crystal & space group & system & theory & volume [Å³ per atom] & measured \\
\hline
Na2La2SbCl5 & I4/mmm & - & SevenNet-l3i5+D3(BJ) (machine-learned potential) & 33.0 & - \\
AlB$_{2}$N$_{2}$P & Cm, monoclinic & +0.5% (001) biaxial strain & PBE+D3(BJ) & 11.3 & - \\
TlGaSeTe & Fmmm, orthorhombic & -1% [100] uniaxial strain & PET-OMat-S (machine-learned potential) & 30.2 & - \\
2H-AlP & - & - & r²SCAN+D3(BJ) & 20.3 & - \\
C & Ia-3 & -2.4% biaxial strain in the (110) plane & SevenNet-l3i5+D3(BJ) (machine-learned potential) & 5.3 & unstrained C (Fd-3m): volume 5.67 Å³/atom (323 K, diffraction) \\
LiCaN & Pnma, orthorhombic & -1% (001) biaxial strain & vdW-DF & 14.7 & - \\
AlAsS2Se2 & P-4 & +1% uniaxial strain along [110] & PBE+D3(BJ) & 26.0 & - \\
hexagonal diamond Sn & - & - & PBE+D3(BJ) & 35.4 & Sn (I41/amd): volume 27.06 Å³/atom (298 K, diffraction) \\